First-principles data

According to M06-SX, SrCuGe [#194] has a calculated electronic band gap of 0.00 eV.

According to mTASK, BaY2O4 [#63] has a calculated electronic band gap of 4.86 eV.

At the DFT (LDA) level, Mg2Cd3S5 [R-3m] shows a calculated electronic band gap of 0.49 eV.

According to RS-DDH, Sr2PbO4 [I4/mmm] has a calculated electronic band gap of 3.09 eV. Measurements on Sr2PbO4 (orthorhombic Pbam) find a band gap of 1.75 eV (powder, 300 K, UV-Vis diffuse reflectance).

At the PBEsol+U level, ordered CuIn0.5Ga0.5Te2 [#82] ((110)-plane biaxial strain: +1.5%) shows a calculated electronic band gap of 0.29 eV. Experiment gives CuIn0.5Ga0.5Te2 (alloy, I-42d) a band gap of 1.27 eV (film, optical absorption).

At the HISS+SOC level, TiVTa6 [#123] shows a calculated electronic band gap of 0.00 eV.

At the HSEsol level, YMoN3 [Ama2] shows a calculated electronic band gap of 1.95 eV.

According to HISS, Cu2CdSnTe2S2 [Fmm2] has a calculated electronic band gap of 1.06 eV.

According to hybrid DFT (HSE06), NaTbO2 [#141] ((001)-plane biaxial strain: -0.5%) has a calculated electronic band gap of 4.51 eV.

According to HSE06+D3, ordered In0.25Ga0.75Te0.75S0.25 [#156] ((0001)-plane biaxial strain: +2%) has a calculated electronic band gap of 0.97 eV.

At the DFT (LDA) level, Nb3W3Mo3Mn2Fe [Imm2] shows a calculated electronic band gap of 0.00 eV.

At the hybrid DFT (HSE06) level, Na2LiTaO4 [#8] shows a calculated electronic band gap of 4.36 eV.

At the GW (G₀W₀@r2SCAN) level, Au3TlTiS4 [#215] shows a calculated electronic band gap of 1.49 eV.

At the DFT (PBEsol) level, TaSi2 [#70] (strained +6.75% in shear between [100] and [001]) shows a calculated electronic band gap of 0.00 eV. When unstrained TaSi2 (P6422) is measured, the band gap is 0 eV (a metal, no gap).

At the hybrid DFT (HSE06) level, ordered In0.5Ga0.5Sb0.75As0.25 [#99] shows a calculated electronic band gap of 0.00 eV.

At the HISS level, CdY4Zn2Al [#166] shows a calculated electronic band gap of 0.00 eV.

According to DFT (PBEsol), YGe3 [#63] (+2.4% biaxial (010) strain at constant perpendicular cell length) has a calculated electronic band gap of 0.00 eV.

According to DD-r2SCANH+SOC, ordered AlOI0.75Br0.25 [#8] (in the Sc4O4I3Br lattice) has a calculated electronic band gap of 3.78 eV.

According to revPBE0, ordered In0.4Al0.6P [#119] (in the In2Al3As5 lattice) has a calculated electronic band gap of 2.78 eV.

At the RS-DDH level, K4ZnNiSe4 [#12] shows a calculated electronic band gap of 1.62 eV.

At the PBE0 level, zinc-blende GaSb [F-43m] (+0.75% shear strain between [110] and [001]) shows a calculated electronic band gap of 1.34 eV. Measurements on unstrained GaSb (sphalerite, F-43m) find a band gap of 0.72 eV (at Γ).

At the v2-sregTM level, Cs2TeBr4I2 [#12] shows a calculated electronic band gap of 1.66 eV. In the lab, Cs2TeBr4I2 (alloy, Fm-3m) shows an optical gap of 1.73 eV (300 K, UV-visible absorption onset).

At the hybrid DFT (HSE06) level, Ta2Si3C4Ge [I-4m2] (-1.5% biaxial strain in the (110) plane) shows a calculated electronic band gap of 0.00 eV.

According to hybrid DFT (HSE06), AlGaN2 [Cm] has a calculated electronic band gap of 4.29 eV.

According to HISS+SOC, ordered Ta4Al0.5Ga0.5Ge [#89] ((001)-plane biaxial strain: -1.2%) has a calculated electronic band gap of 0.00 eV.

According to B3PW91, ordered In0.5Al0.5N [#160] (+3% biaxial (10-10) strain at constant perpendicular cell length) has a calculated electronic band gap of 1.91 eV. Measurements on In0.5Al0.5N (alloy, wurtzite, P63mc) find an optical gap of 2.56 eV (film, sputtered on sapphire, degenerate n-type 10^20-10^21 cm-3, Burstein-Moss shifted).

At the optB88-vdW level, Cu2O [#224] (+0.75% uniaxial deformation along [111]) shows a calculated electronic band gap of 0.50 eV. In experiments on unstrained Cu2O (Pn-3m), the band gap is 2.17 eV (0 K).

At the evGW@r2SCAN level, ordered Sr0.5Ca0.5O [#123] shows a calculated electronic band gap of 6.36 eV.

At the HISS level, columbite TiO2 (+1.2% uniaxial deformation along [010]) shows a calculated electronic band gap of 4.92 eV. Measurements on TiO2 (Pbcn) find a band gap of 3.18 eV (powder, nanostructure, valence-loss EELS and UV-VIS diffuse reflectance).

According to HSE12, Fr2WOCl5 [I4mm] (+3% biaxial strain in the (001) plane, other dimensions held) has a calculated electronic band gap of 0.00 eV.

At the PBEsol+SOC level, YOsGe3 [#107] shows a calculated electronic band gap of 0.00 eV.

According to DFT (PBEsol), InAl3As2Sb2 [R3m] has a calculated electronic band gap of 0.38 eV.